{"compound": "IrRh", "space_group": "Pmmm", "method": "optB88-vdW", "electronic density of states near the Fermi level (within about 0.2 eV) [states/eV per atom]": 1.143}
{"compound": "HgSnAsBi", "space_group": "R3m", "method": "optB88-vdW", "electronic density of states near the Fermi level (within about 0.2 eV) [states/eV per atom]": 0.380}
{"compound": "BaCaVO₄", "space_group": "I4mm", "method": "GGA-PBEsol", "remark": "doubtful: the k-mesh, or the interpolation on it, may be too coarse", "electronic density of states near the Fermi level (within about 0.2 eV) [states/eV per atom]": 0.364}
{"compound": "InAlO₃", "space_group": "Pm3̄m", "method": "PW91", "electronic density of states near the Fermi level (within about 0.2 eV) [states/eV per atom]": 0.271}
{"compound": "NbTiSiGe", "space_group": "Pmmm", "system": "at 10 GPa", "method": "r2SCAN meta-GGA", "electronic density of states near the Fermi level (within about 0.2 eV) [states/eV per atom]": 0.515, "avg. Fermi velocity vF [10⁵ m/s]": 5.181}
{"compound": "nickel(II) oxide", "system": "2D sheet, -2% in-plane biaxial strain", "method": "DFT-LDA", "electronic density of states near the Fermi level (within about 0.2 eV) [states/eV per atom]": 1.119, "spin polarisation of the electronic states near the Fermi level [%]": -14.75, "maximum site-projected spin moment [μ_B]": 0.480}
{"compound": "BiAlO₃", "space_group": "Pmm2", "system": "6 GPa", "method": "WC", "remark": "doubtful", "electronic density of states near the Fermi level (within about 0.2 eV) [states/eV per atom]": 0.396}
{"compound": "GeSn₂C₃", "space_group": "P3m1", "system": "8 GPa", "method": "rev-vdW-DF2", "electronic density of states near the Fermi level (within about 0.2 eV) [states/eV per atom]": 0.249}
{"compound": "face-centered cubic cobalt", "system": "biaxial ε∥ = -1.2%, (001) plane", "method": "GGA-PBE", "electronic density of states near the Fermi level (within about 0.2 eV) [states/eV per atom]": 1.173, "avg. Fermi velocity vF [10⁵ m/s]": 3.720, "spin polarisation of the electronic states near the Fermi level [%]": -73.57, "maximum site-projected spin moment [μ_B]": 1.733, "elastic strain energy [meV per atom]": 2.990, "half-trace of the in-plane stress tensor (compression negative) [GPa]": -3.458, "expt.": "Co (cubic close-packed (fcc), nanocrystalline, Fm-3m): ordered moment = 1.8 μB (film, 21.6 nm, for Co, 300 K, SQUID magnetometry)"}
{"compound": "TaMoN₂", "space_group": "P6₃/mmc", "system": "biaxial ε∥ = -0.75%, (101̄0) plane", "method": "r2SCAN meta-GGA", "electronic density of states near the Fermi level (within about 0.2 eV) [states/eV per atom]": 0.250, "elastic strain energy [meV per atom]": 3.066, "half-trace of the in-plane stress tensor (compression negative) [GPa]": -6.176}
{"compound": "SrZn₂Ge₂", "space_group": "I4/mmm", "system": "biaxially strained by +2% in the (001) plane, cell otherwise fixed", "method": "r2SCAN meta-GGA", "electronic density of states near the Fermi level (within about 0.2 eV) [states/eV per atom]": 0.179, "elastic strain energy [meV per atom]": 6.879, "half-trace of the in-plane stress tensor (compression negative) [GPa]": 2.670}
{"compound": "YNiGe₃", "space_group": "Cmmm", "method": "LAK", "remark": "doubtful", "electronic density of states near the Fermi level (within about 0.2 eV) [states/eV per atom]": 0.283}
{"compound": "WMoAgAl5", "space_group": "P4/mmm", "system": "+3.6% biaxial strain in the (100) plane", "method": "LAK", "electronic density of states near the Fermi level (within about 0.2 eV) [states/eV per atom]": 0.146}
{"compound": "silicon carbide", "space_group": "Pmm2", "method": "DFT-LDA", "electronic density of states near the Fermi level (within about 0.2 eV) [states/eV per atom]": 0.171}
{"compound": "Au5Cu", "space_group": "R32", "method": "PW91", "electronic density of states near the Fermi level (within about 0.2 eV) [states/eV per atom]": 0.318}
{"compound": "Y₃TiO₆", "space_group": "P6̄2m", "system": "biaxially strained by +2.25% in the (0001) plane, cell otherwise fixed", "method": "GGA-PBEsol", "electronic density of states near the Fermi level (within about 0.2 eV) [states/eV per atom]": 0.473, "spin polarisation of the electronic states near the Fermi level [%]": 71.35, "maximum site-projected spin moment [μ_B]": 0.505, "elastic strain energy [meV per atom]": 10.83, "half-trace of the in-plane stress tensor (compression negative) [GPa]": 4.646}
{"compound": "Ti₃Pt", "space_group": "Pm3̄n", "system": "uniaxial strain ε = +3% along [111]", "method": "r2SCAN meta-GGA", "electronic density of states near the Fermi level (within about 0.2 eV) [states/eV per atom]": 1.153}
{"compound": "Fe₅Pt₃Ni₂", "space_group": "P4/mmm", "method": "GGA-PBE", "electronic density of states near the Fermi level (within about 0.2 eV) [states/eV per atom]": 0.672, "spin polarisation of the electronic states near the Fermi level [%]": -49.85, "maximum site-projected spin moment [μ_B]": 2.898}
{"compound": "Pd₂Ge", "space_group": "P6₃/mmc", "system": "6 GPa", "method": "LAK", "electronic density of states near the Fermi level (within about 0.2 eV) [states/eV per atom]": 0.422}
{"compound": "CuNi", "space_group": "P6̄m2", "system": "5 GPa", "method": "LDA (VWN)", "remark": "doubtful", "electronic density of states near the Fermi level (within about 0.2 eV) [states/eV per atom]": 0.858, "maximum site-projected spin moment [μ_B]": 0.000}
{"compound": "WGeSi", "space_group": "Cm", "method": "AM05", "electronic density of states near the Fermi level (within about 0.2 eV) [states/eV per atom]": 0.142}
{"compound": "Sc4SeTe5", "space_group": "Cm", "system": "at 4 GPa", "method": "rev-vdW-DF2", "electronic density of states near the Fermi level (within about 0.2 eV) [states/eV per atom]": 0.090}
{"compound": "iridium ditelluride", "space_group": "P3̄m1", "method": "GGA-PBE", "electronic density of states near the Fermi level (within about 0.2 eV) [states/eV per atom]": 0.590, "avg. Fermi velocity vF [10⁵ m/s]": 5.787}
{"compound": "selenium", "space_group": "Pm3̄m", "method": "GGA-PBE", "electronic density of states near the Fermi level (within about 0.2 eV) [states/eV per atom]": 0.498, "avg. Fermi velocity vF [10⁵ m/s]": 15.79}
{"compound": "C₃Si₅", "space_group": "R3m", "method": "GFN1-xTB (tight binding)", "electronic density of states near the Fermi level (within about 0.2 eV) [states/eV per atom]": 0.136}
{"compound": "LaGeGa", "space_group": "I4̄m2", "method": "GGA-PBE", "electronic density of states near the Fermi level (within about 0.2 eV) [states/eV per atom]": 0.389}
{"compound": "FeCo2Ni", "space_group": "P4/mmm", "system": "+0.5% biaxial strain in the (100) plane", "method": "GGA-PBEsol", "electronic density of states near the Fermi level (within about 0.2 eV) [states/eV per atom]": 0.906, "avg. Fermi velocity vF [10⁵ m/s]": 3.057, "spin polarisation of the electronic states near the Fermi level [%]": -59.51, "maximum site-projected spin moment [μ_B]": 2.592, "elastic strain energy [meV per atom]": 0.293, "half-trace of the in-plane stress tensor (compression negative) [GPa]": 1.129}
{"compound": "InAlNSb", "space_group": "P3m1", "method": "MS2", "electronic density of states near the Fermi level (within about 0.2 eV) [states/eV per atom]": 0.203}
{"compound": "CoAg", "space_group": "P6̄m2", "method": "GGA-PBE", "remark": "doubtful", "electronic density of states near the Fermi level (within about 0.2 eV) [states/eV per atom]": 0.998}
{"compound": "PtNi₃GeSi₃", "space_group": "Pm", "system": "+2.4% [010] uniaxial strain, lateral dimensions fixed", "method": "GGA-PBE", "electronic density of states near the Fermi level (within about 0.2 eV) [states/eV per atom]": 0.306}
{"compound": "VTaO₄", "space_group": "I4̄m2", "system": "biaxially strained by -3% in the (110) plane, cell otherwise fixed", "method": "LAK", "electronic density of states near the Fermi level (within about 0.2 eV) [states/eV per atom]": 0.075, "spin polarisation of the electronic states near the Fermi level [%]": 98.47, "maximum site-projected spin moment [μ_B]": 1.862, "elastic strain energy [meV per atom]": 33.23, "half-trace of the in-plane stress tensor (compression negative) [GPa]": -13.36}
{"compound": "Fe₂Co₄InSi", "space_group": "R3̄m", "system": "biaxial ε∥ = +1%, (0001) plane", "method": "GGA-PBE", "remark": "doubtful", "electronic density of states near the Fermi level (within about 0.2 eV) [states/eV per atom]": 0.443, "spin polarisation of the electronic states near the Fermi level [%]": -13.96}